DFT results

* Nb2Hf2C3 [I4/mmm]: SevenNet-0 (machine-learned potential) (remark: without LO-TO splitting) maximum zone-center phonon frequency (no LO-TO splitting) 664 1/cm
* NaCl-type hafnium monocarbide: r²SCAN V/N 12.5 Å³/atom
* Na [P63/mmc]: RPBE electronic DOS in a window of about ±0.2 eV centered on the Fermi energy 0.489 states/eV per atom, mean Fermi speed 10.32 10⁵ m/s, intraband plasma frequency ωp (isotropic average) 5.822 eV, intraband plasma energy for polarisation parallel to the basal plane 5.823 eV, Drude plasma frequency for light polarized along c 5.819 eV, orientationally averaged ρλ figure of merit 14.66 10⁻¹⁶ Ω m²; vs experiment: Na (Im-3m): plasma energy = 5.7 eV (Drude fit to optical data), plasma energy = 5.91 eV (from optical plasma edge, core polarisation neglected), plasma energy = 5.7 eV (by fitting optical data)
* rock salt lanthanum monotelluride: GGA-PBEsol (remark: without LO-TO splitting) maximum zone-center phonon frequency (no LO-TO splitting) 156 1/cm
* ordered Sc0.25Ga0.25Al0.5N [P4mm], uniaxial [001] strain of -1%: GGA-PBEsol Voigt–Reuss–Hill shear modulus 174.2 GPa, modulus of elasticity (Hill average) 418.9 GPa, single-crystal elastic constant C11 477.4 GPa, single-crystal elastic constant C12 43.95 GPa, single-crystal elastic constant C13 159.8 GPa
* ordered In0.5Ga0.5N [P3m1]: PET-OMat-S (machine-learned potential) average κL at 300 K 69.56 W/m·K, basal-plane (⊥ c) lattice thermal conductivity at T = 300 K 73.33 W/m·K, κph ∥ c at 300 K 62.01 W/m·K, Tr(κL)/3 at 300 K with zero isotopic mass variance 72.52 W/m·K
* NiSi2 [Fm-3m], at 2 GPa: GFN1-xTB (tight binding) V/N 14.7 Å³/atom; vs experiment: NiSi2 (Fm-3m) at ambient pressure: volume = 13.17 Å³/atom (diffraction)
* cubic barium chloride [Fm-3m]: GGA-PBEsol bulk modulus B 34 GPa; vs experiment: BaCl2 (Pnma): bulk modulus = 47.2 GPa
* BeHgS2 [R3m]: GGA-PBEsol cell length a 3.725 Å, cell length c 19.18 Å, calculated density 5.917 g/cc, average nearest-neighbor distance ⟨dNN⟩ 2.190 Å, shortest Be nearest-neighbour distance 2.038 Å, maximum first-shell Be–neighbour separation r_max 2.234 Å
* ZnGeN2 (zinc germanium nitride) [R-3m]: GGA-PBE V/N 10.0 Å³/atom; vs experiment: ZnGeN2 (Pna21): volume = 11.40 Å³/atom (diffraction)
* cubic cadmium(II) fluoride, +0.8% isotropic strain within the (001) plane: GGA-PBEsol average electron effective mass 0.37 mₑ; vs experiment: unstrained CdF2 (Fm-3m): electron mass = 0.4 m_e
* antifluorite sodium sulphide [Fm-3m], +1% isotropic strain within the (001) plane: GGA-PBEsol calculated density 1.864 g/cc, average nearest-neighbor distance ⟨dNN⟩ 2.826 Å, shortest S nearest-neighbour distance 2.826 Å, maximum first-shell S–neighbour separation r_max 2.826 Å, lattice strain Δd/d0 of the (001) planes -0.589 %; vs experiment: unstrained Na2S (Fm-3m): density = 1.856 g/cm³ (293 K)
* alpha-LiGaO2 [R-3m], on the lattice of LiRhO2: GW (G₀W₀@PBE) computed smallest direct gap 4.968 eV; vs experiment: LiGaO2 (Pna21): optical gap = 5.6 eV (at an unstated temperature, on a sample made by ion exchange)
* LiPbF3 [Pm-3m]: PET-MAD-S 1.6 (machine-learned potential) wavenumber of the lowest-lying optical phonon at the Brillouin zone centre (negative if imaginary) -77.86 1/cm
* Ti2NbCN2 [I4mm]: SCAN electronic DOS in a window of about ±0.2 eV centered on the Fermi energy 0.303 states/eV per atom
* Mg3Sb2 (magnesium antimonide) [P-3m1], at 3 GPa: GGA-PBEsol V/N 24.3 Å³/atom; vs experiment: Mg3Sb2 (P-3m1) at ambient pressure: volume = 26.18 Å³/atom (diffraction)